In2AuAgZr8 [C2/m] was studied in HISS+SOC, where its theoretical energy gap equals 0.00 eV.
Within hybrid DFT (HSE06), MgNa2GeTe4 [I-42m] is found to have a theoretical energy gap of 0.97 eV.
Within B1WC, zinc-blende ZnSe [F-43m] is found to have a theoretical energy gap of 2.23 eV. In experiments on it, the band gap is 2.71 eV (direct).
Within DFT (PBEsol), SnCuLa3Se7 [P63] (+2.4% equibiaxial strain in (0001)) is found to have a theoretical energy gap of 1.18 eV.
In6P4SbAs [Cm] (+3% equibiaxial strain in (010)) was studied in hybrid DFT (HSE06), where its theoretical energy gap equals 0.00 eV.
ordered Si0.5Ge0.5 [P3m1] (at 3 gigapascals) was studied in HLE16, where its theoretical energy gap equals 1.21 eV. As measured, Si0.5Ge0.5 (alloy, amorphous) has an optical gap of 1.43 eV (film, hydrogenated a-Si,Ge:H, about 50 at.% Ge, magnetron sputtered, Tauc plot).
Within hybrid DFT (HSE06), scheelite-type ZnCaF4 is found to have a theoretical energy gap of 7.76 eV.
Within hybrid DFT (HSE06), inverse perovskite SnCa3O (-4.5% axial strain in the [111] direction) is found to have a theoretical energy gap of 0.33 eV.
ordered SrBr0.75Cl1.25 [Pm] (sheared by +3.6% between the [100] and [010] axes) was studied in DFT (PBEsol), where its theoretical energy gap equals 4.90 eV.
YMg2SbO6 [R-3] was studied in r2SCAN+D3(BJ), where its theoretical energy gap equals 4.64 eV.
Within hybrid DFT (HSE06), WFr2OCl5 [I4mm] (+1% equibiaxial strain in (001)) is found to have a theoretical energy gap of 0.00 eV.
Al2Ni3Y [Cmmm] was studied in hybrid DFT (HSE06), where its theoretical energy gap equals 0.00 eV.
Ga2ZrLuLa [I-4m2] (at 8 gigapascals) was studied in hybrid DFT (HSE06), where its theoretical energy gap equals 0.00 eV.
Mo3Nb2Ti [Cmm2] (+3.6% equibiaxial strain in (100)) was studied in vdW-DF2, where its theoretical energy gap equals 0.00 eV.
InGaAgLa [F-43m] was studied in DFT (PBEsol), where its theoretical energy gap equals 0.00 eV.
Within B3LYP+SOC, MgCd2HgS4 [I-42m] (+0.5% biaxial strain in the (001) plane) is found to have a theoretical energy gap of 2.41 eV.
ordered Cs2CaTe1.5S0.5 [Cm] (sheared by +3% between the [001] and [010] axes) was studied in SCAN, where its theoretical energy gap equals 2.66 eV.
HgSrF4 [P4/mmm] was studied in DFT (r2SCAN), where its theoretical energy gap equals 2.89 eV.
ordered Cs0.5Rb0.5CdP [P4mm] (+1.6% equibiaxial strain in (001)) was studied in hybrid DFT (HSE06), where its theoretical energy gap equals 1.10 eV.
Within hybrid DFT (HSE06), Al4P2AsSb [Pmm2] (at 1 GPa) is found to have a theoretical energy gap of 1.09 eV.
Within EV93, BaFeRhP2 [I-4m2] (+1% uniaxial strain along [001], other dimensions held) is found to have a theoretical energy gap of 0.00 eV.
ZnCd2MgSO3 [Pm] (+1.6% axial strain in the [010] direction) was studied in r2SCAN+rVV10, where its theoretical energy gap equals 0.99 eV.
Within PBEsol+SOC, LaTa2Ru3 [P4/mmm] is found to have a theoretical energy gap of 0.00 eV.
Within DFT (LDA), GaSbSeTe2 [C2/m] is found to have a theoretical energy gap of 0.00 eV.
gallium antimonate [F-43m] was studied in r2SCANh+SOC, where its theoretical energy gap equals 3.74 eV.
Within GW (G0W0@LDA), cubic perovskite caesium calcium bromide is found to have a theoretical energy gap of 6.46 eV.
beta-MoSi2 [P6222] (+2.4% biaxial strain in the (10-10) plane) was studied in BEEF-vdW (remark: doubtful: the gap is so narrow that the bands may be crossed or inverted), where its theoretical energy gap equals 0.09 eV.
Li6SbO5I [F-43m] was studied in hybrid DFT (HSE06), where its theoretical energy gap equals 3.80 eV.
Within hybrid DFT (HSE06), Zr2AgCu [P4mm] (on the lattice of Ti2AgCu) is found to have a theoretical energy gap of 0.00 eV.
Within DD-RSH-CAM, TePI [P3m1] is found to have a theoretical energy gap of 1.12 eV.
Within BEEF-vdW, HgTe [F-43m] (-4.5% biaxial strain in the (001) plane, other dimensions held) is found to have a theoretical energy gap of 0.00 eV. When unstrained HgTe (F-43m) is measured, the band gap is 0 eV (a semimetal, at an unstated temperature).
tantalum(V) oxide [Pmmn] was studied in DD-r2SCANH, where its theoretical energy gap equals 4.55 eV. Measurements on Ta2O5 (Amm2) find a band gap of 4.0 eV (powder, diffuse reflectance).